Formula & Space group & Method & V/N [Å³ per atom] & observed \\
\hline
ErSi & Cmcm & optB86b-vdW & 20.7 & volume 20.49 Å³/atom (diffraction) \\
CaTb$_2$S$_4$ & #227 & r²SCAN & 27.3 & - \\
AgCrF4 & P21/c & r²SCAN & 12.8 & - \\
Mg$_2$PdIn$_2$ & #139 & r²SCAN & 20.6 & - \\
Ba$_3$Tl$_4$Pb$_7$ & #12 & r²SCAN & 34.5 & - \\
CuMgVO4 & Cmcm & r²SCAN & 11.0 & - \\
SrLaFeO4 & I4mm & HSE & 13.5 & - \\
Li$_2$Ba$_3$Pb$_5$ & #71 & r²SCAN & 34.3 & - \\
Zr2NiRu & Fm-3m & r²SCAN & 17.0 & - \\
Sc2Mn3Fe & Cmcm & r²SCAN & 16.0 & - \\
ZrGeSi & #63 & r²SCAN & 17.5 & - \\
Bi$_2$TeS$_2$ & #160 & r2SCAN+rVV10 & 28.8 & - \\
NaCl-type barium oxide & - & r2SCANh & 21.2 & - \\
Fe4Ge & I4/m & r²SCAN & 12.2 & - \\
Pu$_3$Al & #221 & r²SCAN & 25.1 & - \\
β-aluminum titanate & - & r2SCAN+U & 10.2 & - \\